Simulation summary

crystal & space group & theory & remark & result & expt. \\
\hline
K2Mo3O10 & C2/c & PBEsol & of the electrons alone, at long wavelengths & n 1.81; optical birefringence 0.101 & - \\
PrLuSe3 & No. 63 & r²SCAN & 4f levels left out & computed E_g^dir 1.21 eV & - \\
LaNi & No. 63 & PBEsol & - & mean atomic volume 22 Å3/atom & - \\
C14 YOs2 & No. 194 & PBE+D3 & - & enthalpy of formation -0.3 eV/atom & formation enthalpy -74.4 kJ/mol (powder, direct synthesis calorimetry at 1473 K) \\
Ca2ZnSi2O7 & P-421m & r2SCAN+rVV10 & - & length of lattice vector a 7.782 Å; lattice constant c 4.971 Å & a = 7.828, c = 5.014 Å (hardystonite, single crystal, X-ray diffraction) \\
PtHg2 & P4/mmm & OFR2 & - & mean atomic volume 22 Å3/atom & volume 21.33 Å³/atom (diffraction) \\
Tl4CdI6 & No. 128 & r2SCAN+D4 & - & computed E_g^dir 2.56 eV & band gap 2.8 eV \\
hexagonal Laves phase LaOs2 & - & B3LYP & - & mean atomic volume 20 Å3/atom & LaOs2 (Fd-3m): volume 19.29 Å³/atom (diffraction) \\
B2 cesium iodide & - & B3LYP & of the electrons alone, at long wavelengths & n 1.69; optical birefringence 0.000 & refractive index 1.75 (infrared window material) \\
SrHI3O9 & No. 14 & B3LYP & - & length of lattice vector a 7.266 Å; unit-cell edge length b 16.639 Å; lattice constant c 7.588 Å; β angle 91.65 ° & - \\
A15 Cr3Ir & - & LDA & - & longitudinal acoustic velocity (v_L) 6.27 km s⁻¹; shear sound velocity 3.12 km s⁻¹; Debye temperature θ_D 456 K & Debye temperature 449 K (A15) \\
calcium tin oxide & No. 62 & r2SCAN+D3 & - & computed E_g^dir 3.47 eV & - \\
orthorhombic cesium lead tribromide & - & revTPSS & - & mean atomic volume 41 Å3/atom & volume 39.66 Å³/atom (293 K, diffraction) \\
weissbergite (thallium antimony sulfide) & No. 2 & HSE06 & - & enthalpy of formation -0.4 eV/atom & - \\
Fe2Mo3O8 & No. 186 & BLYP & in its own antiferromagnetic order & net spin moment 0.0 μB per atom & - \\
Na2Zn3(SeO3)4 & C2/c & HSEsol & - & computed E_g^dir 5.32 eV & - \\
cerium hexaboride & No. 221 & RPBE & - & compression modulus 161 GPa & bulk modulus 166 GPa (CaB6 type) \\
zinc tungstate & No. 13 & RPBE & it relaxed far from the starting structure & static ε_r 11 & static permittivity 16.6 \\
2H-tungsten diselenide & - & AM05 & it relaxed far from the starting structure; without LO-TO splitting & top zone-centre optical mode 311 cm^-1 & highest zone-centre phonon 310 cm⁻¹ (resonant Raman scattering) \\
bismuth copper oxyselenide & No. 129 & HSE06+D3 & - & enthalpy of formation -0.7 eV/atom & - \\
wolframite-type magnesium molybdate & No. 13 & r2SCAN+D3 & - & mean atomic volume 11 Å3/atom & MgMoO4 (C2/m): volume 13.23 Å³/atom (293 K, diffraction) \\
LuCo3B2 & No. 191 & r2SCAN+D4 & - & net spin moment 0.0 μB per atom & - \\
Tm2CdS4 & Fd-3m & r2SCAN+D4 & - & length of lattice vector a 11.079 Å & a = 11.1 Å (spinel) \\
Ca3Fe2Si3O12 garnet & - & rVV10 & - & enthalpy of formation -2.7 eV/atom & formation enthalpy -5778.1 kJ/mol, or -2.9943 eV/atom (andradite, 298.15 K) \\